With PBEsol, we obtain for hcp Ru (+1% uniaxial strain along [1-100]) (remark: doubtful: the k-mesh, or the interpolation on it, may be too coarse) a lowest zone-center optical phonon frequency (negative if imaginary) of 198.4 cm-1.
Calculations on Si2S3 [R-3m] (on the lattice of Ge2S3) with rVV10 yield a lowest zone-center optical phonon frequency (negative if imaginary) of -87.15 cm-1.
With r²SCAN, we obtain for the calcium tin oxide Ca2SnO4 [Pbam] a lowest zone-center optical phonon frequency (negative if imaginary) of 107.2 cm-1, a mean phonon thermal conductivity κph at a temperature of 300 K of 11.27 W m⁻¹ K⁻¹ and a mean κ_lat of the monoisotopic crystal at room temperature of 11.46 W m⁻¹ K⁻¹.
With PBEsol, we obtain for BaSrSeSO8 [P3m1] (-1% biaxial strain in the (10-10) plane) a lowest zone-center optical phonon frequency (negative if imaginary) of -56.00 cm-1, a mean clamped-ion dielectric constant of 2.610 and an isotropically averaged refractive index n(λ → ∞) of 1.616.
With r²SCAN, we obtain for the chromium copper telluride CrCuTe4 [P2/m] (on the lattice of CrAuTe4) a lowest zone-center optical phonon frequency (negative if imaginary) of 49.36 cm-1.
Calculations on the lanthanum platinum iodide LaPtI [P-3m1] (+0.75% biaxial strain in the (0001) plane) with MACE-MPA-0+D3(BJ) (machine-learned potential) yield a lowest zone-center optical phonon frequency (negative if imaginary) of 36.74 cm-1.
Experiment gives unstrained IrSb3 (skutterudite, Im-3) a thermal conductivity of 16 W/(m K) (approximate) and a thermal conductivity of 9 W/(m K) (300 K). Calculations on the iridium antimonide IrSb3 [Im-3] (-0.8% biaxial strain in the (111) plane) with PBEsol yield a lowest zone-center optical phonon frequency (negative if imaginary) of 80.11 cm-1, a mean phonon thermal conductivity κph at a temperature of 300 K of 17.70 W m⁻¹ K⁻¹, a κL perpendicular to c at room temperature of 17.75 W m⁻¹ K⁻¹, a lattice thermal conductivity in the c direction at room temperature of 17.61 W m⁻¹ K⁻¹ and a mean κ_lat of the monoisotopic crystal at room temperature of 17.87 W m⁻¹ K⁻¹.
With PET-OMAD-S (machine-learned potential), we obtain for the indium aluminum antimonide In3Al4Sb7 [R3m] a lowest zone-center optical phonon frequency (negative if imaginary) of 23.73 cm-1, a mean phonon thermal conductivity κph at a temperature of 300 K of 10.44 W m⁻¹ K⁻¹, a κL perpendicular to c at room temperature of 11.69 W m⁻¹ K⁻¹, a lattice thermal conductivity in the c direction at room temperature of 7.933 W m⁻¹ K⁻¹ and a mean κ_lat of the monoisotopic crystal at room temperature of 10.53 W m⁻¹ K⁻¹.
Calculations on the gallium aluminum indium arsenide Ga2AlIn2As5 [R3m] (on the lattice of Ga2AlIn2Sb5) with PBEsol yield a lowest zone-center optical phonon frequency (negative if imaginary) of 36.42 cm-1.
In experiments on unstrained MgO (Fm-3m), the thermal conductivity is 60 W/(m K) (295 K), the thermal conductivity is 42 W/(m K) (298 K) and the thermal conductivity is 37.7 W/(m K) (298 K). With PBEsol, we obtain for the magnesium oxide MgO [P42/mnm] (-1% uniaxial strain along [110]) a lowest zone-center optical phonon frequency (negative if imaginary) of 103.1 cm-1, a mean phonon thermal conductivity κph at a temperature of 300 K of 69.21 W m⁻¹ K⁻¹, a κL perpendicular to c at room temperature of 62.06 W m⁻¹ K⁻¹, a lattice thermal conductivity in the c direction at room temperature of 83.50 W m⁻¹ K⁻¹ and a mean κ_lat of the monoisotopic crystal at room temperature of 74.69 W m⁻¹ K⁻¹.
Calculations on the Nb-Mo compound Nb5Mo [Cmmm] (-3.6% uniaxial strain along [010], other dimensions held) with HSE06 (remark: doubtful: differences from other cells or methods may come from unequal k-meshes, smearings or other settings) yield a lowest zone-center optical phonon frequency (negative if imaginary) of 124.1 cm-1.
With PBEsol, we obtain for Mg3Zn5S5Te3 [P3m1] a lowest zone-center optical phonon frequency (negative if imaginary) of 18.52 cm-1, a mean phonon thermal conductivity κph at a temperature of 300 K of 3.997 W m⁻¹ K⁻¹, a κL perpendicular to c at room temperature of 5.074 W m⁻¹ K⁻¹, a lattice thermal conductivity in the c direction at room temperature of 1.843 W m⁻¹ K⁻¹ and a mean κ_lat of the monoisotopic crystal at room temperature of 4.102 W m⁻¹ K⁻¹.
Calculations on PbZn2SeTe2 [Cm] with PBEsol yield a lowest zone-center optical phonon frequency (negative if imaginary) of 27.64 cm-1, a mean clamped-ion dielectric constant of 9.517 and an isotropically averaged refractive index n(λ → ∞) of 3.085.
With r²SCAN, we obtain for Ca4Bi6O13 [Amm2] (at 10 GPa) a lowest zone-center optical phonon frequency (negative if imaginary) of 56.90 cm-1.
Calculations on WO3 [Pm-3m] (+1.2% biaxial strain in the (111) plane) with HSE06 yield a lowest zone-center optical phonon frequency (negative if imaginary) of -356.2 cm-1.
With MACE-MPA-0 (machine-learned potential), we obtain for the yttrium gold carbide YAuC2 [Amm2] a lowest zone-center optical phonon frequency (negative if imaginary) of 101.2 cm-1.
Calculations on the potassium gallium germanide KGaGe [P63/mmc] (on the lattice of KGaSi) with PET-MAD-S 1.6+D3(BJ) (machine-learned potential) yield a lowest zone-center optical phonon frequency (negative if imaginary) of 47.92 cm-1.
Calculations on the Hf-Sn compound HfSn2 [Cmcm] (-1.5% biaxial strain in the (001) plane) with PBEsol yield a lowest zone-center optical phonon frequency (negative if imaginary) of 60.46 cm-1.
Calculations on the gallium aluminum nitride GaAl2N3 [P4/nmm] (at 10 GPa) with r²SCAN yield a lowest zone-center optical phonon frequency (negative if imaginary) of 158.4 cm-1, a mean phonon thermal conductivity κph at a temperature of 300 K of 32.36 W m⁻¹ K⁻¹, a κL perpendicular to c at room temperature of 36.83 W m⁻¹ K⁻¹, a lattice thermal conductivity in the c direction at room temperature of 23.42 W m⁻¹ K⁻¹ and a mean κ_lat of the monoisotopic crystal at room temperature of 32.62 W m⁻¹ K⁻¹.
With BEEF-vdW, we obtain for the Ni-Rh-Al compound NiRhAl2 [P4/mmm] a lowest zone-center optical phonon frequency (negative if imaginary) of 120.8 cm-1.
Calculations on the V-In compound V2In [I4/mmm] (-1% biaxial strain in the (001) plane) with PET-MAD-S 1.6 (machine-learned potential) yield a lowest zone-center optical phonon frequency (negative if imaginary) of 173.5 cm-1.
With LDA, we obtain for the lead tin telluride PbSnTe2 [R3m] a lowest zone-center optical phonon frequency (negative if imaginary) of 50.12 cm-1.
Calculations on Be2Cd4SeTe5 [P3m1] with r²SCAN yield a lowest zone-center optical phonon frequency (negative if imaginary) of 20.42 cm-1, a mean phonon thermal conductivity κph at a temperature of 300 K of 3.329 W m⁻¹ K⁻¹ and a mean κ_lat of the monoisotopic crystal at room temperature of 3.385 W m⁻¹ K⁻¹.
Calculations on Ba2ZrGeO6 [Fm-3m] with PBEsol yield a lowest zone-center optical phonon frequency (negative if imaginary) of 126.3 cm-1, a mean phonon thermal conductivity κph at a temperature of 300 K of 8.837 W m⁻¹ K⁻¹ and a mean κ_lat of the monoisotopic crystal at room temperature of 8.951 W m⁻¹ K⁻¹.
Calculations on the chromium nitride Cr4N [Cmmm] with r²SCAN (remark: doubtful) yield a lowest zone-center optical phonon frequency (negative if imaginary) of -89.06 cm-1.
Calculations on MgCd2STe2 [C2] with PET-OMat-S (machine-learned potential) (remark: doubtful) yield a lowest zone-center optical phonon frequency (negative if imaginary) of 28.25 cm-1.
With PET-OMat-S (machine-learned potential), we obtain for the bismuth molybdenum nitride BiMoN3 [Cmcm] (-1% biaxial strain in the (001) plane) a lowest zone-center optical phonon frequency (negative if imaginary) of 49.69 cm-1.
With PET-OMat-S (machine-learned potential), we obtain for the Ag-Cu compound Ag5Cu3 [P4/mmm] (+1.5% uniaxial strain along [110]) a lowest zone-center optical phonon frequency (negative if imaginary) of 47.23 cm-1.
Experimentally, unstrained Mg2SiO4 (forsterite, Pnma) has a size of the birefringence of 0.035 (at 589 nm, gamma minus alpha). Experimentally, unstrained Mg2SiO4 (olivine) has a refractive index of 1.651 (at 589 nm, mean index). With PBEsol, we obtain for Mg2SiO4 [P-3m1] (+3% biaxial strain in the (0001) plane) a lowest zone-center optical phonon frequency (negative if imaginary) of 155.4 cm-1, a mean clamped-ion dielectric constant of 2.881, an isotropically averaged refractive index n(λ → ∞) of 1.697 and a birefringence (ne − no) of 0.014.
Calculations on BaCu2S2 [I41/amd] (-3% biaxial strain in the (001) plane) with r²SCAN yield a lowest zone-center optical phonon frequency (negative if imaginary) of 25.35 cm-1, a mean clamped-ion dielectric constant of 5.575 and an isotropically averaged refractive index n(λ → ∞) of 2.361.
Calculations on MgSc2CSn [P4/mmm] with HSE06 yield a lowest zone-center optical phonon frequency (negative if imaginary) of 140.4 cm-1.
Calculations on SrCaLa4In2N2 [I4/mmm] (+1.2% uniaxial strain along [110]) with CHGNet 0.3.0 (machine-learned potential) yield a lowest zone-center optical phonon frequency (negative if imaginary) of -301.3 cm-1.